Simulation summary

MnFe2Al intermetallic (Fm-3m), with the lattice vectors of MnFe2Ga
functional: LAK
magnetic moment: 2.23 μ_B/atom
measured: unstrained MnFe2Al (Fm-3m): saturation moment per atom 0.33 μB (spontaneous magnetisation)

GdHBr2 (P63/mmc)
functional: PBEsol+U+SOC
magnetic moment: 1.74 μ_B/atom